- CaLa3Sb4S12 (P1), (31-2) surface plane: r²SCAN (remark: perhaps lowered by a distortion) E_surf 0.37 J/m2
- HfTaB4 (Cmcm): r²SCAN average volume per atom 9.5 Å³ per atom
- KCaV3O9 (P-6c2): r²SCAN average volume per atom 17.4 Å³ per atom
- MgZnInIrTeO8 (P2_1), (100) surface plane: r²SCAN ionization potential 5.45 eV
- Cs2LiCuMg2Te4 (C222): HSE theoretical minimum vertical gap between the valence and conduction bands 3.01 eV, theoretical Eg (with SOC) 2.69 eV
- Ag6As4O13F (Cm), (31-1) surface plane: r²SCAN E_surf 0.34 J/m2
- MoTe2O7 (Pmn2_1): r2SCAN+rVV10 total magnetic moment per atom 0.00 μB per atom
- Y2CoCuSn2 (P21/m): r²SCAN maximum local moment m_max 1.59 μ_B, magnetization 0.00 T, absolute spin polarisation at the Fermi level 0.00 %, energy of the lowest non-ferromagnetic order relative to the ferromagnetic state -4 meV per magnetic atom
- InAs (Pbam): r²SCAN shear modulus 25 GPa, tensile modulus 65 GPa [expt.: InAs (F-43m): shear modulus 29.5 GPa (isotropic average of measured elastic constants), Young's modulus 74 GPa]
- Li3CuCd6 (P2_1/m): r2SCAN+rVV10 ΔHf -0.15 eV/atom
- AlB2-type MnB2: r²SCAN ⟨γ⟩_Wulff 1.76 J/m2, flatness of the Wulff polyhedron 1.12, particle elongation (Gibbs–Wulff construction) 1, ECS sphericity 0.89, formation energy of a 5 nm nanoparticle -0.219 eV/atom
- La2(CN2)3 (R-3c): r²SCAN mass density 3.10 g/cm^3, energy of cohesion 6.28 eV/atom